DFT results

r2SCAN+rVV10 gives ordered Ti5Ta0.5Nb0.5 (C2/m) (+2.4% biaxial strain in the (001) plane) a volume of 17.4 Å³ per atom.

SevenNet-0 (machine-learned potential) gives Pt7Pb (Fm-3m) (-2% biaxial strain in the (110) plane) a volume of 16.4 Å³ per atom.

DFT (LDA) predicts that Ni2AgPb (Fm-3m) has a volume of 14.3 Å³ per atom.

DFT-r2SCAN gives CaGaIn (P63/mmc) (remark: doubtful: it relaxed to a cell whose proportions differ from the given one's by over 8%) a volume of 24.9 Å³ per atom.

DFT-r2SCAN predicts that Pt4GeS5 (R-3m) has a volume of 16.2 Å³ per atom.

MACE-MPA-0 (machine-learned potential) predicts that cubic calcium titanate (Pm-3m) has a volume of 11.8 Å³ per atom. In the lab, CaTiO3 (Pnma) shows a volume of 11.17 Å³/atom (diffraction).

PET-OMat-S (machine-learned potential) gives Ta2W4Mo (R-3m) (-1.2% uniaxial strain along [0001]) a volume of 16.6 Å³ per atom.

SevenNet-0 (machine-learned potential) gives Ti6Sb2O (C2/m) a volume of 16.8 Å³ per atom.

DFT-PBEsol gives TaWMo2C4 (P3m1) (at 4.5 GPa) a volume of 10.3 Å³ per atom.

EAM (force field) gives Ag8Al (C2/m) a volume of 17.0 Å³ per atom.

SevenNet-l3i5 (machine-learned potential) gives MnIr7 (I4/mmm) a volume of 14.2 Å³ per atom.

rev-vdW-DF2 predicts that vanadium disulfide (P-3m1) has a volume of 16.7 Å³ per atom.

DFT-HSE06 gives Pb2HfO4 (I4/mmm) (at 15 GPa) a volume of 14.1 Å³ per atom.

DFT-r2SCAN predicts that Os2Sb2TeS (P-1) (-3.6% uniaxial strain along [010]) has a volume of 20.3 Å³ per atom.

DFT-r2SCAN gives MnIrZn4 (C2/m) (+0.5% uniaxial strain along [100]) a volume of 13.7 Å³ per atom.

rev-vdW-DF2 gives MoSn2SSe5 (P3m1) a volume of 23.7 Å³ per atom.